compound & symmetry & case & experiment & method & remark & result \\
\hline
ordered SnS$_{0.5}$SeTe$_{0.5}$ & P3m1 & - & - & LAK & - & mean density of states in a window of roughly ±0.2 eV centred on E$_{F}$ 0.154 states/eV per atom \\
In$_{2}$Pd$_{3}$Zn & P4/mmm & constrained to the Mg$_{2}$Pd$_{3}$Zn lattice & - & PBEsol & - & ρλ figure of merit for c-axis transport 11.32 10⁻¹⁶ Ω m² \\
ZrPt$_{2}$Se$_{5}$Te & Cm & - & - & rVV10 & - & formation energy -0.56 eV per atom \\
ordered AgInSe$_{1.5}$S$_{0.5}$ & Pm & - & - & OFR2 & - & mean density of states in a window of roughly ±0.2 eV centred on E$_{F}$ 0.051 states/eV per atom \\
Sr$_{2}$IrH$_{5}$ & I4mm & +2.4% [001] uniaxial strain & - & r2SCAN & - & average volume per atom 14.1 Å³/atom \\
ordered Al$_{0.5}$Ga$_{0.5}$Sb$_{0.75}$As$_{0.25}$ & P3m1 & - & - & r2SCAN & - & m$_{e}$* 0.08 m₀ \\
SeICl & P1 & - & - & rVV10 & - & average volume per atom 35.5 Å³/atom \\
CaTe & Pm-3m & - & CaTe (Fm-3m): volume 31.93 Å³/atom (diffraction) & r2SCAN & - & average volume per atom 30.1 Å³/atom \\
Ga6AlAsSb6 & Imm2 & +1% uniaxial strain along [100], other dimensions held & - & HSE06 & without LO-TO splitting & maximum zone-center phonon frequency (no LO-TO splitting) 326 cm^-1 \\
ordered V$_{2}$Ga$_{0.5}$Al$_{0.5}$N & P$\bar{6}$m2 & - & - & r2SCAN & - & average volume per atom 11.5 Å³/atom \\
Li$_{5}$AuO$_{2}$Te & P4/mmm & - & - & PBEsol & - & average volume per atom 15.0 Å³/atom \\
CaAuMgSi2 & I-4m2 & - & - & MS-PBEl & - & calculated bandgap energy 0.00 eV \\